Computed values

With MS2, we obtain for CoGa2O4 (Imma) an enthalpy of formation of -1.7 eV atom⁻¹.

With AM05, we obtain for europium zinc phosphide (EuZn2P2) (P-3m1) an enthalpy of formation of -0.7 eV atom⁻¹.

With vdW-DF2, we obtain for chalcopyrite CuGaSe2 (I-42d) an enthalpy of formation of -0.5 eV atom⁻¹. In experiments on it, the formation enthalpy is -0.8203 eV/atom.

Calculations on Na2In2GeSe6 (Cc) with r2SCAN+rVV10 yield an enthalpy of formation of -0.8 eV atom⁻¹.

Calculations on NaTl-type LiAl with MS2 yield an enthalpy of formation of -0.2 eV atom⁻¹. In the lab, LiAl (Fd-3m) shows a formation enthalpy of -48.6 kJ/mol (experimental value quoted from Barin's thermochemical tables).

With optB86b-vdW, we obtain for MgBr2 (P-3m1) an enthalpy of formation of -1.5 eV atom⁻¹. In the lab, it shows a formation enthalpy of -1.811 eV/atom (powder, 298 K, solution calorimetry).

Calculations on rubidium silver vanadium sulfide (Rb2AgVS4) (Fddd) with B3LYP yield an enthalpy of formation of -1.2 eV atom⁻¹.

With PBE0, we obtain for beta-pyrochlore RbOs2O6 an enthalpy of formation of -1.1 eV atom⁻¹.